Ca7Ce8Re8AgH48 in F-43m; DFT (r2SCAN) (remark: the magnetic order is undecided); maximum local magnetic moment: 0.86 Bohr magnetons; magnetic polarization J: 0.10 T; energy gain of the FM state over the most stable alternative spin configuration: 1 meV per magnetic atom
Y11Al20MoO48 in F222; DFT (r2SCAN); maximum local magnetic moment: 1.86 Bohr magnetons; magnetic polarization J: 0.04 T
Gd2HgS4 in Fd-3m; DFT (r2SCAN) (remark: the magnetic order is undecided); maximum local magnetic moment: 6.96 Bohr magnetons; magnetic polarization J: 0.00 T; energy gain of the FM state over the most stable alternative spin configuration: -2 meV per magnetic atom
TaTe7S16 in R-3m; HSE06+D3; maximum local magnetic moment: 0.38 Bohr magnetons; magnetic polarization J: 0.02 T
delafossite copper(I) ferrite in R-3m; hybrid DFT (HSE06); maximum local magnetic moment: 4.06 Bohr magnetons; magnetic polarization J: 1.27 T; vs observed: ordered moment = 4.4 μB (delafosite, for Fe), saturation moment per atom = 1.25 μB (delafossite, rhombohedral, powder, in a saturating field, 8 K, pulsed-field magnetization)
Lu4MnS7 in C2/m; DFT (r2SCAN); maximum local magnetic moment: 4.33 Bohr magnetons; magnetic polarization J: 0.00 T; energy gain of the FM state over the most stable alternative spin configuration: -12 meV per magnetic atom
yttrium orthochromite in Pnma; r2SCAN+rVV10; maximum local magnetic moment: 2.33 Bohr magnetons; magnetic polarization J: 0.00 T; energy gain of the FM state over the most stable alternative spin configuration: -37 meV per magnetic atom; vs observed: ordered moment = 2.96 μB (for Cr, 4.2 K)
Ni7Ru in Fm-3m; OFR2; maximum local magnetic moment: 0.85 Bohr magnetons; magnetic polarization J: 0.69 T; absolute value of the spin polarization at EF: 43 %; energy gain of the FM state over the most stable alternative spin configuration: 22 meV per magnetic atom
SrCoO2 in Cmcm; DFT (r2SCAN); maximum local magnetic moment: 0.74 Bohr magnetons; magnetic polarization J: 0.00 T; energy gain of the FM state over the most stable alternative spin configuration: -6 meV per magnetic atom
Fe3Rh in P4/mmm; DFT (r2SCAN); maximum local magnetic moment: 3.15 Bohr magnetons; magnetic polarization J: 2.23 T; absolute value of the spin polarization at EF: 39 %; energy gain of the FM state over the most stable alternative spin configuration: 99 meV per magnetic atom; vs observed: Fe0.75Rh0.25 (alloy): saturation moment per atom = 2.39 μB (0 K)
Mn2VGe in Fm-3m; DFT (r2SCAN); maximum local magnetic moment: 3.48 Bohr magnetons; magnetic polarization J: 1.03 T; absolute value of the spin polarization at EF: 46 %
Zn15TcO16 in Cm; DFT (r2SCAN) (remark: the magnetic order is undecided); maximum local magnetic moment: 2.85 Bohr magnetons; magnetic polarization J: 0.00 T; energy gain of the FM state over the most stable alternative spin configuration: -1 meV per magnetic atom
Cr2Nb3O12 in P21212; DFT (r2SCAN); maximum local magnetic moment: 1.57 Bohr magnetons; magnetic polarization J: 0.13 T; energy gain of the FM state over the most stable alternative spin configuration: 8 meV per magnetic atom
UTaC2 in R-3m; r2SCAN+rVV10; maximum local magnetic moment: 1.15 Bohr magnetons; magnetic polarization J: 0.00 T; absolute value of the spin polarization at EF: 0.00 %; energy gain of the FM state over the most stable alternative spin configuration: -21 meV per magnetic atom
AgSi29N40 in P1; DFT (r2SCAN); maximum local magnetic moment: 0.22 Bohr magnetons; magnetic polarization J: 0.00 T; energy gain of the FM state over the most stable alternative spin configuration: -6 meV per magnetic atom
Sr3Fe3TaSi2O14 in P321; DFT (r2SCAN) (remark: the magnetic order is undecided); maximum local magnetic moment: 3.72 Bohr magnetons; magnetic polarization J: 0.19 T; energy gain of the FM state over the most stable alternative spin configuration: -32 meV per magnetic atom